Computed values

We ran r2SCAN+U on Ag₃NiF₆ (silver nickel fluoride) (space group P2₁/c, #14) and found that its atomic volume is 13.4 Å³/atom.
We ran DFT (PBEsol) on the (13-1) surface of Mg2Ni7 (space group C2/m) and found that its work function φ is 4.34 eV.
When Ti₃FeAs₂ (titanium iron arsenide) (space group P4̄m2, #115) is calculated with r2SCAN+DMFT at 600 K with a fixed double counting, the magnetic-ion contribution to the states at the poorer edge of the DMFT gap (0 if there is no gap or a wide band sets it) is 0.00 %.
We ran r2SCAN+U on Ni2V4O9 (space group Cc) and found that its ΔH_f is -2.14 eV/atom.
When BeAl₂S₄ (beryllium aluminum sulfide) (space group I4̄2m, #121) is calculated with DFT (r2SCAN), the ΔH_f is -1.25 eV/atom.
When Cs2TeBr6 (Fm-3m) is measured, the bulk modulus is 14 GPa (powder, synchrotron X-ray diffraction to 10.3 GPa in neon). We ran r2SCAN+rVV10 on vacancy-ordered double perovskite cesium hexabromotellurate(IV) and found that its incompressibility is 15 GPa.
When Cd0.75Hg0.25Te (alloy, F-43m) is measured, the optical gap is 1.15 eV (film, electrodeposited as x = 0.72, annealed at 300 C with Hg loss, optical absorption). When HgCd₃Te₄ (mercury cadmium telluride) (space group P4̄3m, #215) is calculated with hybrid DFT (HSE06), the calculated VBM–CBM gap is 1.12 eV.
We ran a photovoltaic cell's simulation (drift-diffusion, with HSE06's gap and AMSET on r2SCAN's bands) on chalcopyrite cadmium silicon diarsenide (space group I4̄2d, #122) and found that its η_cell under solar irradiation is 16.02 %, its fill factor (FF) under sunlight is 79 %, its short-circuit responsivity under the solar spectrum is 217 mA/W and its open-circuit photovoltage under sunlight is 0.94 V.
We ran hybrid DFT (HSE06) on Na₂PdH₄ (sodium palladium hydride) (space group I4/mmm, #139) and found that its calculated direct gap E_g^dir is 3.47 eV.
We ran DFT (r2SCAN) on a (001)-oriented surface of SmRh₂Ge₂ (samarium rhodium germanide) (space group I4/mmm, #139) and found that its specific surface energy is 1.28 J/m2.
We ran DFT (r2SCAN) on Al₂(CN₂)₃ (space group R3̄c, #167) and found that its net spin moment is 0.00 μ_B/atom.
When AlN (P63mc) is measured, the band gap is 6.2 eV (wurtzite, 298 K). When wurtzite aluminium nitride (space group P6₃mc, #186) is calculated with DD-r2SCANH, the calculated VBM–CBM gap is 6.67 eV.